Simulation summary

ordered In0.8Ga0.2P (space group R3m); PBEsol; volume per atom 24.3 Å³/atom
Ga2S5Zn2 (space group P-3m1); LDA; volume per atom 16.7 Å³/atom
CoO4Pt2Zn (space group P2/m), (100) plane strained biaxially by -3%; PBE; volume per atom 10.9 Å³/atom
ordered GaAl0.5In0.5S3 (space group Cm); SevenNet-l3i5 (machine-learned potential); volume per atom 22.4 Å³/atom
NbO4Ru (space group Cmmm), (100) plane strained biaxially by +1.6%; PBE; volume per atom 11.7 Å³/atom
Fe2KSe3 (space group Cmcm); PBE; volume per atom 25.3 Å³/atom
C5Nb3TaW (space group R3m); PBE; volume per atom 11.0 Å³/atom
Hf2Ti6CN3 (space group C2/m), -1.5% uniaxial strain along [100]; r²SCAN; volume per atom 13.2 Å³/atom
Ge2N4Si (space group I-42d), (100) plane strained biaxially by -0.75%; PET-OMAD-S (machine-learned potential); volume per atom 10.6 Å³/atom
GeO6Si2 (space group C222), 3 GPa; rigid-ion Morse (force field); volume per atom 14.6 Å³/atom
AlGa3In2N6 (space group Cm), (100) plane strained biaxially by -0.75%; PBEsol; volume per atom 12.4 Å³/atom
Pb3SnTi2O9 (space group P4mm); PBEsol; volume per atom 12.9 Å³/atom
CuLi2O2Tl (space group I4mm); MACE-MPA-0 (machine-learned potential); volume per atom 12.8 Å³/atom
Li2NiV3O8 (space group P31c); PBE+U; volume per atom 10.4 Å³/atom
MoTl2B2 (space group Imm2); PBEsol; volume per atom 16.4 Å³/atom
AsGe2SbTe5 (space group P3m1), (0001) plane strained biaxially by -1%; rev-vdW-DF2; volume per atom 28.6 Å³/atom
SrSi6N8 (space group Imm2), -3% uniaxial strain along [001]; PET-OMat-S (machine-learned potential); volume per atom 11.8 Å³/atom [expt.: unstrained SrSi6N8 (Imm2): volume 11.64 Å³/atom (diffraction)]
CuNi (space group Pm-3m); SevenNet-l3i5 (machine-learned potential); volume per atom 11.1 Å³/atom
ordered W0.25Mo0.75 (space group P4/mmm); PBEsol; volume per atom 15.4 Å³/atom
ordered W0.5Mo0.5Se1.75Te0.25 (space group Pm), (100) plane strained biaxially by +1.5%; rev-vdW-DF2; volume per atom 21.7 Å³/atom
HfO8Si3 (space group P3m1); MACE-MPA-0 (machine-learned potential); volume per atom 20.0 Å³/atom
Ruddlesden-Popper Sr2TiO4 (space group I4/mmm); PBEsol; volume per atom 13.5 Å³/atom [expt.: volume 13.58 Å³/atom (diffraction)]
ordered Sc0.5In0.25Ga0.25N (space group R-3m); PBEsol; volume per atom 11.1 Å³/atom
R8 elemental tin (space group R-3); PET-MAD-S 1.6 (machine-learned potential); volume per atom 31.6 Å³/atom [expt.: Sn (I41/amd): volume 27.06 Å³/atom (298 K, diffraction)]
C3MoNbW (space group P-6m2), P-6m2 chemical order, 0% hetero-pairs; PBE; volume per atom 10.8 Å³/atom
Mn2Ir2SnSi (space group Pmn21); PET-OMat-S (machine-learned potential); volume per atom 15.5 Å³/atom
Au3BaGa4 (space group P4/mmm); PBE; volume per atom 22.3 Å³/atom
hexagonal tungsten monocarbide (space group P-6m2), (0001) plane strained biaxially by -3%; PBE; volume per atom 10.0 Å³/atom [expt.: unstrained WC (P-6m2): volume 10.32 Å³/atom (diffraction)]
ordered W0.75Mo0.25Si2 (space group Cmmm), (100) plane strained biaxially by +0.5%; PBE; volume per atom 13.8 Å³/atom
elemental selenium (space group C2/m); MACE-MPA-0 (machine-learned potential) (remark: doubtful: it relaxed to a cell whose proportions differ from the given one's by over 8%); volume per atom 23.5 Å³/atom [expt.: Se (P21/c): volume 30.13 Å³/atom (diffraction)]
double perovskite La2MgO6Zr, uniaxial [100] strain of +1.5%; MACE-MPA-0 (machine-learned potential); volume per atom 13.7 Å³/atom
SnGe (space group P63mc); PBEsol; volume per atom 28.5 Å³/atom